Computed values

GLLB-SC predicts that SrSiO3 [Pm-3m] (-2.4% uniaxial strain along [110], other dimensions held) has a calculated smallest valence-to-conduction band gap at the same k-point of 6.800 eV.

HSE06 hybrid DFT gives kesterite Cu2ZnGeS4 ((110)-plane biaxial strain: +3%, cell clamped out of plane) a calculated smallest valence-to-conduction band gap at the same k-point of 1.805 eV, a strain energy E_s of 17.75 meV per atom and an average in-plane normal stress (+ tensile, − compressive) of 4.660 GPa. In experiments on unstrained Cu2ZnGeS4 (I-4), the band gap is 2.11 eV (10 K, optical transmission).

DD-r2SCANH predicts that SrPbS2 [R-3m] has a calculated smallest valence-to-conduction band gap at the same k-point of 2.815 eV.

HSE03 gives Cd5S4Se [R3m] a calculated smallest valence-to-conduction band gap at the same k-point of 1.488 eV.